First-principles data

When NaCaAsO4 (space group I-4) is calculated with DFT-LDA (remark: doubtful), the hole effective mass mh* harmonically averaged over directions is 6.589 m_e.
We ran WC on Na3Li2InO4 (space group C2) and found that its ΔEf is -1.5 eV atom⁻¹.
When CrMo2Si (space group Ama2) is calculated with BEEF-vdW, the average DOS within approximately ±0.4 eV of the Fermi level is 0.617 states/eV per atom and the energy of mixing ΔE_mix (reference states: Mo3Si and Cr3Si, both in space group Pm-3n) is 47.44 meV atom⁻¹.
We ran PET-OMAD-S (machine-learned potential) on Ti2GaN (space group R3m) and found that its K0 is 147 GPa. Measurements on Ti2GaN (P63/mmc) find a bulk modulus of 189 GPa (powder, synchrotron XRD in a diamond anvil cell to 50 GPa).
We ran DFT-LDA on RbY2AgS4 (space group P-6m2) and found that its wavenumber of the lowest-lying optical phonon at the Brillouin zone centre (negative if imaginary) is -31.07 cm-1.
When RuNi3Si8 (space group Pm-3m) (+1.6% biaxial strain in the (001) plane) is calculated with TPSS, the average DOS within approximately ±0.4 eV of the Fermi level is 0.242 states/eV per atom.
We ran r2SCAN meta-GGA on Ni2CuAl (space group I4/mmm) and found that its atomic volume is 11 Å³ per atom.
We ran r2SCAN+D3(BJ) on V4WRu (space group Cmmm) (under biaxial strain of -2% in the (001) plane) and found that its average DOS within approximately ±0.2 eV of the Fermi level is 0.464 states/eV per atom, its strain energy is 14.76 meV atom⁻¹ and its half-trace of the in-plane stress tensor (compression negative) is -9.149 GPa.
We ran r2SCAN meta-GGA on delafossite PdCoO2 (+0.75% axial strain in the [1-100] direction) and found that its atomic volume is 10 Å³ per atom.
We ran DFT (PBEsol) on ScAg3As2O8 (space group C2/m) (under uniaxial strain of +3% in the [010] direction, other dimensions fixed) (remark: doubtful) and found that its average ε∞ is 4.737 and its zero-frequency electronic refractive index (directional average) is 2.176.
When ZrGa2Si (space group P4/mmm) is calculated with DFT-LDA (remark: without LO-TO splitting), the top zone-centre optical mode is 311 cm-1.
We ran r2SCAN meta-GGA on PdNiGeSi (space group Pmn21) and found that its ρ is 7.830 g/cc, its average nearest-neighbor distance is 2.367 Å, its unit-cell edge length a is 3.450 Å, its unit cell dimension b is 5.475 Å, its c is 5.969 Å and its average Pd-site bond length (10 nearest neighbors) is 2.626 Å.
We ran DFT (PBEsol) on Cd3MgSSe3 (space group Pm) and found that its atomic volume is 27 Å³ per atom.
When Ta2GeSi3 (space group P4/nmm) (at the lattice parameters of W2GeSi3) is calculated with r2SCAN meta-GGA, the average DOS within approximately ±0.4 eV of the Fermi level is 0.254 states/eV per atom.
When In6P3Sb2As (space group C2/m) is calculated with DFT-LDA (remark: doubtful: it includes the strain energy of another functional's geometry), the energy of mixing ΔE_mix (reference states: In2PSb and In2PAs, both in space group C2/m) is 7.283 meV atom⁻¹.
When Ga7N2P2As3 (space group R3m) (under biaxial strain of +1.5% in the (0001) plane) is calculated with DFT (PBEsol), the wavenumber of the lowest-lying optical phonon at the Brillouin zone centre (negative if imaginary) is 37.33 cm-1.
When Mg2Ni3As (space group R-3m) is calculated with DFT (PBEsol), the wavenumber of the lowest-lying optical phonon at the Brillouin zone centre (negative if imaginary) is 115.7 cm-1.
When TiPdZnIn (space group F-43m) is calculated with PET-OMat-S (machine-learned potential), the isotropic shear modulus μ (Hill approximation) is 24.32 GPa, the polycrystalline Young's modulus (Hill) is 68.12 GPa, the second-order elastic constant C11 is 120.9 GPa, the second-order elastic constant C12 is 110.4 GPa, the second-order elastic constant C44 is 58.31 GPa and the isotropic Poisson ratio (VRH) is 0.400.
We ran DFT (PBEsol) on Mg2SSe (space group P-4m2) (-1.2% axial strain in the [001] direction) and found that its calculated lowest direct band-gap energy E_dir is 2.726 eV.
When Ti2SnN (space group R3m) is calculated with OFR2, the atomic volume is 14 Å³ per atom.
When Li3ScBi2 (space group P-3m1) is calculated with DFT (PBEsol), the K0 is 43 GPa.
We ran DFT (PBEsol) on EuPtSn2Si (space group I4mm) (remark: without LO-TO splitting) and found that its top zone-centre optical mode is 385 cm-1.
When LaAlSeS (space group Pm) is calculated with r2SCAN meta-GGA, the highest zone-center phonon frequency of the computed cell is 400.5 cm-1.
When Cu5Al (space group F-43m) is calculated with WC, the atomic volume is 13 Å³ per atom.
When cubic double perovskite Sr2MnTeO6 is calculated with r2SCAN meta-GGA (remark: not the ground state; without LO-TO splitting), the top zone-centre optical mode is 711 cm-1.
We ran r2SCAN meta-GGA on Hf2ZrRh (space group P4/mmm) and found that its ρ × λ parallel to the c axis is 11.63 10⁻¹⁶ Ω m².
When Mg3Hg2Te5 (space group R3m) (at 2 GPa) is calculated with r2SCAN meta-GGA (remark: without LO-TO splitting), the top zone-centre optical mode is 286 cm-1.
We ran rev-vdW-DF2 on NbSe2IBr (space group P-1) and found that its atomic volume is 28 Å³ per atom.
We ran GW (G0W0@r2SCAN) on Y2Sc2AlN5 (space group R3m) (-1% axial strain in the [1-100] direction) and found that its calculated lowest direct band-gap energy E_dir is 1.744 eV.
We ran r2SCAN meta-GGA on Ta3Co2In3 (space group P-62m) and found that its ρ is 12.22 g/cc, its average nearest-neighbor distance is 2.704 Å, its unit-cell edge length a is 7.188 Å, its c is 3.053 Å and its average Ta-site bond length (12 nearest neighbors) is 2.881 Å.
We ran SevenNet-0 (machine-learned potential) on Ag2CdSiSSe3 (space group Cm) and found that its wavenumber of the lowest-lying optical phonon at the Brillouin zone centre (negative if imaginary) is 31.30 cm-1.
When Li2ReCl6 (space group R-3) is calculated with DD-r2SCANH, the highest spin moment of any atom is 2.191 μB.